Computed values

Task: estimate the r2SCAN+rVV10 result for monoclinic Pb3O2 (space group No. 11).
Answer: volume 22.5 Å³/atom

Q: What does r2SCAN+rVV10 give for monoclinic TiWS4 (space group No. 3)?
A: The volume is 19.6 Å³/atom.

Q: What does r2SCAN+rVV10 give for Y2Zr2O2N2I3F (space group P-3m1)?
A: The volume is 19.6 Å³/atom.

Task: estimate the r2SCAN+U result for triclinic NiPdF4 (space group No. 2).
Answer: volume 12.7 Å³/atom

Task: estimate the DFT (r2SCAN) result for Zr5Al3C2 (space group I4/mmm).
Answer: volume 17.5 Å³/atom

Task: estimate the DFT (r2SCAN) result for orthorhombic Ca2Pd2O5 (space group No. 26).
Answer: volume 12.4 Å³/atom

Task: estimate the DFT (r2SCAN) result for tetragonal K2TlBi2F10 (space group No. 83).
Answer: volume 16.4 Å³/atom

Task: estimate the DFT (r2SCAN) result for monoclinic Al3NbO6 (space group No. 12).
Answer: volume 10.1 Å³/atom

Q: What does r2SCAN+U give for CuCl2 (space group P21/c)?
A: The volume is 20.1 Å³/atom.
Experimentally, CuCl2 (C2/m) has a volume of 21.92 Å³/atom (diffraction).

Q: What does DFT (r2SCAN) give for orthorhombic AuGeNbO5 (space group No. 61)?
A: The volume is 11.4 Å³/atom.

Task: estimate the PBE0 result for tetragonal Si5C2O14 (space group No. 118).
Answer: volume 15.0 Å³/atom

Task: estimate the r2SCAN+U result for trigonal Ni3TiO5 (space group No. 147).
Answer: volume 9.9 Å³/atom

Q: What does DFT (r2SCAN) give for monoclinic Ga3AlO3 (space group No. 12)?
A: The volume is 12.4 Å³/atom.

Task: estimate the hybrid DFT (HSE06) result for Ca2AsI (space group Fd-3m).
Answer: volume 30.9 Å³/atom
In experiments on Ca2AsI (R-3m), the volume is 31.10 Å³/atom (diffraction).

Q: What does r2SCAN+U give for Cu2CoScO5 (space group C2/m)?
A: The volume is 11.0 Å³/atom.

Q: What does DFT (r2SCAN) give for monoclinic Sr2WO4S (space group No. 13)?
A: The volume is 19.4 Å³/atom.